Computed values

monoclinic CuIrO3 (C2/m, No. 12) by PBEsol (remark: doubtful: the average over energy may be far from the value at the Fermi level itself, and can even change the other way) -> density of states N(E) averaged over approximately EF ± 0.2 eV 0.701 states/eV per atom
orthorhombic HgMg2Se2Te (Cmc2_1, No. 36) by HSE06 -> volume 29.3 Å^3/atom
orthorhombic PtNi3V6 (Amm2, No. 38) by r2SCAN -> cell parameter a 3.608 Å, lattice parameter b 3.582 Å, length of lattice vector c 19.34 Å, crystal density 8.994 g/cm^3, mean nearest-neighbour distance 2.542 Å, minimum first-shell distance around Pt 2.542 Å
monoclinic PbCs3Sb3 (Cm, No. 8) by r2SCAN -> ΔHf -0.51 eV/atom
monoclinic C3H3IN2O3 (P2_1/m, No. 11) by HSE06+D3 -> average I-site bond length (first coordination sphere) 2.039 Å
orthorhombic GaAlAu4Y6 (Cmmm, No. 65) by HSE06 -> density of states N(E) averaged over approximately EF ± 0.4 eV 0.422 states/eV per atom
orthorhombic Ni4Co3Fe (Immm, No. 71) by EAM (force field) -> volume 11.1 Å^3/atom
tetragonal Cu6Pd2AuPt3 (I4mm, No. 107), +1.5% (100) biaxial strain by r2SCAN (remark: doubtful: the average over energy may be far from the value at the Fermi level itself, and can even change the other way) -> density of states N(E) averaged over approximately EF ± 0.4 eV 0.716 states/eV per atom
TiCl3, sheet, +2% uniaxial strain along a shortest lattice vector by r2SCAN -> ionization potential 5.38 eV
monoclinic IrLaBa2O6 (C2/m, No. 12), +1% (001) biaxial strain by N12 -> density of states N(E) averaged over approximately EF ± 0.2 eV 0.388 states/eV per atom, spin polarisation near the Fermi level -95.37 %, maximum local spin moment 1.111 μ_B
monoclinic Cd3Pb2SeTe4 (Cm, No. 8) by v2-sregTM -> average electron effective mass 0.61 mₑ
monoclinic SnMgS3 (C2/c, No. 15) by HSE06 (remark: doubtful: it includes the strain energy of another functional's geometry) -> ΔHf -0.81 eV/atom
tetragonal In4IrSc5 (P4/mmm, No. 123), -1% (001) biaxial strain by PBEsol -> calculated band-gap energy 0.00 eV
orthorhombic Co7Ti2 (Fmmm, No. 69) by PBEsol (remark: without LO-TO splitting) -> top zone-centre optical mode 422 1/cm
monoclinic HgCd2Mg2Te5 (Cm, No. 8), +2% (001) biaxial strain by PBE0-1/3 -> calculated minimum vertical band gap 2.631 eV
L12 InSc3 by RPA@r²SCAN (remark: doubtful: it includes the strain energy of another functional's geometry) -> ΔHf -0.29 eV/atom
cubic ordered Si0.5Sn0.5 (F-43m, No. 216), +1.5% (111) biaxial strain by GW (G0W0 from r²SCAN) -> calculated minimum vertical band gap 1.047 eV
triclinic CdZnMg2O4 (P-1, No. 2) by rev-vdW-DF2 (remark: doubtful) -> hole effective mass mh* harmonically averaged over directions 1.048 mₑ
orthorhombic ZrK3NaSe2S2 (Cmm2, No. 35) by r2SCAN -> average electron effective mass 0.79 mₑ
Y2Mn3OsSi4 (P-4m2) by r2SCAN -> single-crystal elastic constant C13 83.13 GPa, single-crystal elastic constant C33 230.0 GPa, single-crystal elastic constant C44 104.1 GPa, maximum local spin moment 3.011 μ_B, Poisson's ratio νH in the Hill approximation 0.233, polycrystalline longitudinal elastic wave velocity vl 6.195 km/s
rhombohedral manganese ditelluride (R-3m, No. 166) by r²SCAN+rVV10 -> volume 26.7 Å^3/atom [lab value: MnTe2 (Pa-3): volume = 27.89 Å³/atom (diffraction)]
monoclinic ZnNiY2 (P2_1/m, No. 11), [001] axis strained uniaxially by -0.8% by MACE-MPA-0 (machine-learned potential) -> volume 21.7 Å^3/atom
tetragonal In5CuCo4 (P4/mmm, No. 123) by PET-OMat-S (machine-learned potential) -> ΔHf 0.13 eV/atom
cubic Ag3TeSe4 (Pm-3m, No. 221), C2/m chemical order, 50% hetero-pairs by mBEEF (remark: doubtful: it includes the strain energy of another functional's geometry) -> relative energy vs. the C2/m ordering with 42% heteroatomic pairs -8.803 meV atom⁻¹